Simulation summary

GGA-PBE gives tetragonal TiB$_{4}$F$_{3}$ (space group P4/mmm) a largest atom-resolved magnetic moment of 1.01 μ_B, a magnetisation μ$_{0M}$ of 0.17 T, an absolute value of the spin polarization at E$_{F}$ of 50 % and an energy advantage of parallel spin alignment over the best alternative arrangement of 0.0 meV per magnetic atom.

GGA-PBE predicts that tetragonal LiMn$_{5}$Ge$_{2}$ (space group I-42d) has a largest atom-resolved magnetic moment of 2.81 μ_B, a magnetisation μ$_{0M}$ of 0.24 T and an absolute value of the spin polarization at E$_{F}$ of 100 %.

GGA-PBE predicts that hexagonal Zr$_{3}$Fe$_{3}$Ga$_{2}$Si (space group P-62m) has a largest atom-resolved magnetic moment of 1.37 μ_B, a magnetisation μ$_{0M}$ of 0.00 T, an absolute value of the spin polarization at E$_{F}$ of 0.0 % and an energy advantage of parallel spin alignment over the best alternative arrangement of -36 meV per magnetic atom.

Measurements on K2MnF4 (I4/mmm) find an ordered moment of 4.54 μB (K2NiF4 type, single crystal, for Mn, 4.2 K, neutron scattering). r2SCAN+U predicts that layered perovskite dipotassium manganese tetrafluoride has a largest atom-resolved magnetic moment of 4.22 μ_B, a magnetisation μ$_{0M}$ of 0.00 T and an energy advantage of parallel spin alignment over the best alternative arrangement of -25 meV per magnetic atom.

When CaCrO3 (Pnma) is measured, the ordered moment is 1.2 μB (perovskite, for Cr, quoted experimental value). GGA-PBE predicts that orthorhombic perovskite CaCrO$_{3}$ has a largest atom-resolved magnetic moment of 1.44 μ_B, a magnetisation μ$_{0M}$ of 0.00 T, an absolute value of the spin polarization at E$_{F}$ of 0.0 % and an energy advantage of parallel spin alignment over the best alternative arrangement of -42 meV per magnetic atom.

r²SCAN predicts that cubic Eu$_{2}$RhPd (space group Fm-3m) has a largest atom-resolved magnetic moment of 6.69 μ_B, a magnetisation μ$_{0M}$ of 0.00 T, an absolute value of the spin polarization at E$_{F}$ of 0.0 % and an energy advantage of parallel spin alignment over the best alternative arrangement of -8 meV per magnetic atom.

As measured, NbCo3 (C15, Fd-3m) has a saturation moment per atom of 0.128 μB. r²SCAN gives D019 NbCo$_{3}$ a largest atom-resolved magnetic moment of 1.22 μ_B, a magnetisation μ$_{0M}$ of 0.00 T, an absolute value of the spin polarization at E$_{F}$ of 0.0 % and an energy advantage of parallel spin alignment over the best alternative arrangement of -6 meV per magnetic atom.

r²SCAN predicts that tetragonal TiMnCo$_{2}$C (space group P4/mmm) has a largest atom-resolved magnetic moment of 3.34 μ_B, a magnetisation μ$_{0M}$ of 1.29 T, an absolute value of the spin polarization at E$_{F}$ of 18 % and an energy advantage of parallel spin alignment over the best alternative arrangement of 72 meV per magnetic atom.

r2SCAN+U gives Cs2NaNiF6 (space group C2/m) (remark: the magnetic order is undecided) a largest atom-resolved magnetic moment of 2.24 μ_B, a magnetisation μ$_{0M}$ of 0.14 T and an energy advantage of parallel spin alignment over the best alternative arrangement of 0.0 meV per magnetic atom.

r²SCAN predicts that orthorhombic CrSeCl (space group Pmmn) (remark: the magnetic order is undecided) has a largest atom-resolved magnetic moment of 2.84 μ_B, a magnetisation μ$_{0M}$ of 0.52 T and an energy advantage of parallel spin alignment over the best alternative arrangement of 0.0 meV per magnetic atom.

r²SCAN predicts that VCo6Be16 (space group Fd-3m) (remark: the magnetic order is undecided) has a largest atom-resolved magnetic moment of 1.06 μ_B, a magnetisation μ$_{0M}$ of 0.33 T, an absolute value of the spin polarization at E$_{F}$ of 28 % and an energy advantage of parallel spin alignment over the best alternative arrangement of -1 meV per magnetic atom.

r²SCAN predicts that rhombohedral thallium nickelate (TlNiO$_{3}$) (space group R3) has a largest atom-resolved magnetic moment of 1.42 μ_B, a magnetisation μ$_{0M}$ of 0.00 T and an energy advantage of parallel spin alignment over the best alternative arrangement of -7 meV per magnetic atom.

r2SCAN+U predicts that orthorhombic Mn$_{2}$CrBrCl$_{5}$ (space group Pmn2$_{1}$) has a largest atom-resolved magnetic moment of 4.45 μ_B, a magnetisation μ$_{0M}$ of 0.00 T and an energy advantage of parallel spin alignment over the best alternative arrangement of -20 meV per magnetic atom.

r²SCAN predicts that tetragonal BaYCu$_{2}$O$_{5}$ (space group P4/mmm) has a largest atom-resolved magnetic moment of 0.64 μ_B, a magnetisation μ$_{0M}$ of 0.00 T, an absolute value of the spin polarization at E$_{F}$ of 0.0 % and an energy advantage of parallel spin alignment over the best alternative arrangement of -71 meV per magnetic atom.

r²SCAN predicts that hexagonal Mn$_{4}$RhSb$_{4}$ (space group P6$_{3}$/mmc) has a largest atom-resolved magnetic moment of 4.08 μ_B, a magnetisation μ$_{0M}$ of 1.00 T, an absolute value of the spin polarization at E$_{F}$ of 8 % and an energy advantage of parallel spin alignment over the best alternative arrangement of 69 meV per magnetic atom.

HSE06+D3 predicts that tetragonal MnSbO$_{4}$ (space group I4$_{1}$/a) has a largest atom-resolved magnetic moment of 3.32 μ_B, a magnetisation μ$_{0M}$ of 0.71 T and an energy advantage of parallel spin alignment over the best alternative arrangement of -1 meV per magnetic atom.

r2SCAN+rVV10 predicts that Rb3MnH5 (space group I4/mcm) has a largest atom-resolved magnetic moment of 3.42 μ_B, a magnetisation μ$_{0M}$ of 0.00 T and an energy advantage of parallel spin alignment over the best alternative arrangement of -14 meV per magnetic atom.

r²SCAN gives Th2MnAl4 (space group Cmcm) a largest atom-resolved magnetic moment of 3.63 μ_B and an energy advantage of parallel spin alignment over the best alternative arrangement of -5 meV per magnetic atom.

r2SCAN+rVV10 gives Mn4CBr4 (space group I-4) a largest atom-resolved magnetic moment of 3.65 μ_B, a magnetisation μ$_{0M}$ of 0.00 T and an energy advantage of parallel spin alignment over the best alternative arrangement of -186 meV per magnetic atom.

r2SCAN+U gives FeRe2O8 (space group P-1) (remark: the magnetic order is undecided) a largest atom-resolved magnetic moment of 3.46 μ_B, a magnetisation μ$_{0M}$ of 0.02 T and an energy advantage of parallel spin alignment over the best alternative arrangement of -2 meV per magnetic atom.

r2SCAN+rVV10 gives trigonal Ca$_{3}$SiI$_{2}$ (space group P-3m1) a largest atom-resolved magnetic moment of 0.12 μ_B, a magnetisation μ$_{0M}$ of 0.01 T, an absolute value of the spin polarization at E$_{F}$ of 59 % and an energy advantage of parallel spin alignment over the best alternative arrangement of 7 meV per magnetic atom.

GGA-PBE predicts that Ni2FeCl6 (space group P-31m) has a largest atom-resolved magnetic moment of 3.51 μ_B, a magnetisation μ$_{0M}$ of 0.00 T and an energy advantage of parallel spin alignment over the best alternative arrangement of -15 meV per magnetic atom.

GGA-PBE predicts that trigonal Rb$_{2}$IrF$_{6}$ (space group P-3m1) has a largest atom-resolved magnetic moment of 0.49 μ_B, a magnetisation μ$_{0M}$ of 0.07 T, an absolute value of the spin polarization at E$_{F}$ of 100 % and an energy advantage of parallel spin alignment over the best alternative arrangement of 2 meV per magnetic atom.

GGA-PBE predicts that Li10Mn2O7 (space group C2) has a largest atom-resolved magnetic moment of 3.57 μ_B, a magnetisation μ$_{0M}$ of 0.00 T and an energy advantage of parallel spin alignment over the best alternative arrangement of -311 meV per magnetic atom.